Simulation summary

orthorhombic PtSi (Pnma) by r2SCAN meta-GGA → ΔEf -0.69 eV per atom [lab value: formation enthalpy = -120 kJ/mol (298.15 K)]
Na2CoRhO4 (P-3m1) by r2SCAN+U → volume 10.1 A^3/atom
Li2CuTaO4 (C2/m) by HSE06 hybrid DFT → calculated minimum direct band gap 3.21 eV
RbNaZn2P2 (Pmma) by r2SCAN+rVV10 → mass per unit volume 3.59 g/cm^3, energy relative to the most stable decomposition products 47 meV/atom, cohesive energy 2.57 eV per atom
Cs2AgGaF6 (C2/m) by HSE06 hybrid DFT → calculated minimum direct band gap 4.99 eV
IrAsTe (P2_13) by r2SCAN+D4 → volume 19.7 A^3/atom
KLi3Bi2 (P63/mmc) by r2SCAN meta-GGA → volume 27.5 A^3/atom
YBi2O4I (P4/mmm) by r2SCAN+rVV10 → magnetization M 0.00 Bohr magnetons per atom